An atomically thin sheet of VTaAs₂Br₂ was studied in DFT (PBE), where its density of states N(E) averaged over approximately E<sub>F</sub> ± 0.2 eV equals 0.614 states/eV per atom, its spin polarisation near the Fermi level equals -30.41 % and its largest single-site spin moment (m<sub>max</sub>) equals 1.161 Bohr magnetons. Within LAK, orthorhombic WAl in Cmmm is found to have a density of states N(E) averaged over approximately E<sub>F</sub> ± 0.2 eV of 0.428 states/eV per atom and an average electron speed at the Fermi level of 7.348 10⁵ m/s. Within r2SCAN+D3(BJ), cubic SrHg in Pm-3m is found to have an average volume per atom of 30.8 Å³/atom. Experiment gives it a volume of 30.93 Å³/atom (diffraction). Within PBE+D3(BJ), hexagonal MoWS<sub>2</sub>Te<sub>2</sub> in P-6m2 (+1.5% biaxial strain in the (0001) plane) is found to have an a-axis length of 3.357 Å, a cell parameter along the c axis of 12.90 Å, a crystallographic density D<sub>x</sub> of 7.898 g/cm^3, an average nearest-neighbor distance of 2.576 Å, a minimum distance from Te to its nearest neighbors of 2.695 Å and a maximum distance from Te to its first-shell neighbors of 2.695 Å.